Calculated properties

Task: estimate the r2SCAN result for the (010) surface of SrNi2Si [Pmmn] (ending in Ni over SrSi).
Answer: WF 3.53 eV

Task: estimate the HSE06 result for a substitutionally disordered alloy of CdS0.9Te0.1 [P63mc].
Answer: calculated energy gap 1.98 eV

Q: What does DD-RSH-CAM give for the point defect Al_Ge in monoclinic GeSe2O6 [P21/c]?
A: The (0/1−) acceptor level above the valence band is 1.99 eV and the (0/1−) acceptor level below the conduction band is 5.82 eV.

Q: What does r2SCAN give for Al_Y–Si_Y in C-type Y2O3?
A: The complex binding energy (Al_Y[1+] + Si_Y[1+] ⇌ (Al_Y–Si_Y)[2+], positive means attraction) is 0.77 eV, the complex binding energy (Al_Y[0] + Si_Y[1+] ⇌ (Al_Y–Si_Y)[1+], positive means attraction) is 0.68 eV and the complex binding energy (Al_Y[0] + Si_Y[1−] ⇌ (Al_Y–Si_Y)[1−], positive means attraction) is 0.42 eV.

Task: estimate the r2SCAN result for a (100)-oriented orthorhombic Sn2Mg3O7 surface [Cmc21] (O termination above Mg, from the bulk band edges).
Answer: ionization energy 6.99 eV

Q: What does r2SCAN give for the (110) surface of Ca5Pd2 [C2/c] (ending in Ca over Pd)?
A: The isotropic surface stress f (tensile positive) is 0.1 N/m.

Task: estimate the r2SCAN+rVV10 result for CaGe3Se4 [Pm].
Answer: convex hull distance ΔE_hull 65 meV per atom, atomisation energy per atom 3.85 eV per atom and density 4.94 g cm⁻³

Q: What does r2SCAN give for trigonal Yb2O2Se [P-3m1]?
A: The mean atomic volume is 16.6 Å^3/atom.
Experiment gives Yb2O2Se (P-3m1) a volume of 16.41 Å³/atom (diffraction).

Q: What does r2SCAN+rVV10 give for rhombohedral SmHIBr [R3m]?
A: The monolayer strain on release from the crystal is 0.0 %, the center-to-center distance between adjacent layers in the bulk is 7.38 Å and the shortest interatomic distance between layers is 4.04 Å.

Task: estimate the r2SCAN result for zirconium dissolved at low concentration in D0a AlCu3 (remark: it replaces Al).
Answer: enthalpy of solution at saturation 1.22 eV and solute misfit volume 9.4 Å³ per solute atom

Q: What does r2SCAN with HSE06 band edges give for the point defect As_i in β-Si3N4 (in the growth limit that most favours this defect) (remark: further charges may be stable)?
A: The defect formation energy of the +3 charge state for E_F at the valence band edge is 1.54 eV, the defect formation energy of the +2 charge state for E_F at the valence band edge is 1.67 eV, the defect formation energy of the +1 charge state for E_F at the valence band edge is 3.46 eV, the defect formation energy of the 0 charge state for E_F at the valence band edge is 6.32 eV, the defect formation energy of the -1 charge state for E_F at the valence band edge is 9.67 eV and the defect formation energy of the -2 charge state for E_F at the valence band edge is 14.15 eV.

Q: What does r2SCAN give for the (001) surface of MgMnPd6 [I4mm] (ending in 2 Pd over MnPd)?
A: The WF is 4.90 eV.

Q: What does r2SCAN give for a (001)-oriented orthorhombic IrF4 surface [Fdd2] (2 F termination above IrF2, from the bulk band edges)?
A: The EA is 8.38 eV.

Task: estimate the r2SCAN result for a (21-30)-oriented wurtzite MnS surface (MnS termination above MnS).
Answer: sphere-integrated magnetic moment of the topmost manganese atoms 4.02 μB

Q: What does r2SCAN+rVV10 with HSE06 band edges give for the point defect V_Ga in monoclinic GaCuTeSe [Cc] (remark: further charges may be stable)?
A: The unpaired electron number in the q = -1 state is 0.00, the unpaired electron number in the q = -2 state is 1 and the unpaired electron number in the q = -3 state is 0.00.

Task: estimate the HSE06 result for the point defect In_Cd in monoclinic Cd2P6O17 [P21/c] (remark: By its imaginary polar vibration the perfect crystal would distort at 0 K, and these numbers are for the undistorted form).
Answer: (1+/1−) transition level above the valence band 4.94 eV and (1+/1−) transition level below the conduction band 1.51 eV

Q: What does r2SCAN+rVV10 with HSE06 band edges give for the point defect Fe_In in CuAu-ordered In0.5Al0.5As (in the growth limit that most favours this defect)?
A: The defect formation energy of the +2 charge state for E_F at the valence band edge is 1.95 eV, the defect formation energy of the +1 charge state for E_F at the valence band edge is 1.36 eV, the defect formation energy of the 0 charge state for E_F at the valence band edge is 1.05 eV, the defect formation energy of the -1 charge state for E_F at the valence band edge is 1.90 eV and the defect formation energy of the -2 charge state for E_F at the valence band edge is 3.82 eV.

Task: estimate the r2SCAN with HSE06 band edges result for the point defect V_Ge in orthorhombic BaGe2O5 [Cmce] (Wyckoff position 8f (0, -0.0, 0.36)).
Answer: (2+/1+) double donor level above the valence band 0.97 eV, (2+/1+) double donor level below the conduction band 2.94 eV, (1+/0) donor level above the valence band 1.67 eV, (1+/0) donor level below the conduction band 2.24 eV, (0/1−) acceptor level above the valence band 2.26 eV and (0/1−) acceptor level below the conduction band 1.65 eV

Q: What does r2SCAN give for the (10-11) surface of SrPdCuAl [R3m] (ending in Cu over Sr)?
A: The WF is 3.37 eV.

Task: estimate the r2SCAN result for a (111)-oriented L21 AlTaCo2 surface (Al termination above Co).
Answer: WF 4.28 eV

Q: What does r2SCAN+rVV10 give for monoclinic CrNaP2Se6 [C2]?
A: The calculated energy gap is 1.18 eV.

Task: estimate the r2SCAN with HSE06 band edges result for P on S's site in Y2S3 [Pnma] (site 4c at 0.12 0.25 0.94, in the growth that favours it most) (remark: further charges may be stable).
Answer: energy of defect formation with the Fermi level at the gap centre 0.73 eV

Task: estimate the r2SCAN result for vanadium dissolved at low concentration in trigonal FeMnGe [P-3m1] (remark: it replaces Mn; with a chemical potential of -0.34 eV for the replaced atom).
Answer: E_sol relative to the pure solute element -0.58 eV

Task: estimate the r2SCAN+rVV10 result for the (010) surface of Zn(BF4)2 [C2/c] (ending in 2 F over 2 B (out of B2F4), 4 F (out of B2F4), 2 F and Zn, from the bulk band edges).
Answer: ionization energy 10.91 eV